DFT results

PBE+D3(BJ) gives stannic chloride (P2/c, no. 13) (+2.4% (001) biaxial strain) (remark: doubtful) a hole mass (harmonic mean over directions) of 2.348 m_e. rigid-ion Morse (force field) gives LiNbO3-type magnesium metasilicate an elastic constant C44 of 77.38 GPa, a Poisson's ratio (Hill average) of 0.305, a longitudinal speed of sound in a polycrystal of 9.424 km/s, a transverse speed of sound in a polycrystal of 4.992 km/s and an elastic Debye temperature of 801.6 K. Experiment gives MgSiO3 (bridgmanite, Pnma) a transverse speed of sound of 6.69 km/s. Experiment gives MgSiO3 (enstatite, Pbca) a Debye temperature of 731 K (298 K, from elastic constants, from room-temperature elastic moduli). Experiment gives MgSiO3 (orthorhombic) a Poisson's ratio of 0.216 (single crystal, 298 K, Hill average from single-crystal elastic constants, Brillouin scattering). Experiment gives MgSiO3 (perovskite, Pnma) a longitudinal speed of sound of 10.86 km/s (298 K, ultrasonic). DFT-HSE06 gives β-H2NiO2 (+1.5% (0001) biaxial strain) a largest spin moment on one atom of 1.736 μB. Experimentally, unstrained H2NiO2 (beta, brucite type, P-3m1) has an ordered moment of 2 μB (powder, for Ni, neutron diffraction). PET-OMat-S (machine-learned potential) predicts that TiNbAl6 (Cmmm, no. 65) (uniaxial strain ∥ [100]: -1%) has a volume of 15.8 Å³ per atom.